B2 MnHg | r2SCAN (remark: not the ground state) | density of states within about 0.2 eV of the Fermi energy: 0.417 states/eV per atom | average Fermi velocity: 8.388 10⁵ m/s | spin polarization near the Fermi level: -35.82 % | maximum local spin moment: 4.219 μ_B; vs lab value: ordered moment = 3.7 μB (powder, for Mn, neutron diffraction)
rhombohedral PbSi3C4 [R3m] | GFN1-xTB (tight binding) | density of states within about 0.2 eV of the Fermi energy: 0.348 states/eV per atom
hexagonal TiNbAlC [P-6m2], +1% [0001] uniaxial strain | PBE | density of states within about 0.2 eV of the Fermi energy: 0.339 states/eV per atom
LaZrBr2, two-dimensional (2D) nanosheet, isotropic in-plane strain of +3.6% | PBEsol | density of states within about 0.2 eV of the Fermi energy: 1.229 states/eV per atom
L10 FePt [P4/mmm], +0.8% biaxial strain in the (001) plane | r2SCAN | density of states within about 0.2 eV of the Fermi energy: 0.636 states/eV per atom | average Fermi velocity: 5.090 10⁵ m/s | spin polarization near the Fermi level: -57.45 % | maximum local spin moment: 3.256 μ_B | E_strain: 1.739 meV atom⁻¹ | mean in-plane stress (negative in compression): 2.385 GPa; vs lab value: FePt (P4/mmm): ordered moment = 2.8 μB (for Fe, by neutron diffraction, on a bulk sample)
alpha′-Ag3In [Pm-3m] | PBEsol | density of states within about 0.2 eV of the Fermi energy: 0.290 states/eV per atom | average Fermi velocity: 12.47 10⁵ m/s
KLiBi2O6 [R3m] | PBE | density of states within about 0.2 eV of the Fermi energy: 1.074 states/eV per atom
trigonal W2Cr [P-3m1] | PBEsol | density of states within about 0.2 eV of the Fermi energy: 0.877 states/eV per atom
RhCu [Pmma] | PBE | density of states within about 0.2 eV of the Fermi energy: 1.247 states/eV per atom | average Fermi velocity: 2.636 10⁵ m/s | spin polarization near the Fermi level: -13.98 % | G_H: 58.53 GPa | Hill-averaged Young's modulus: 158.4 GPa | maximum local spin moment: 0.664 μ_B
orthorhombic Ag6AlBi [Pmm2] | PBEsol | density of states within about 0.2 eV of the Fermi energy: 0.288 states/eV per atom
Ni2Cu3 [C2/m], -1.5% biaxial strain in the (001) plane | r2SCAN (remark: doubtful: the average over energy may be far from the value at the Fermi level itself, and can even change the other way) | density of states within about 0.2 eV of the Fermi energy: 0.722 states/eV per atom
orthorhombic TaNb [Cmmm] | WC | density of states within about 0.2 eV of the Fermi energy: 1.388 states/eV per atom | average Fermi velocity: 5.433 10⁵ m/s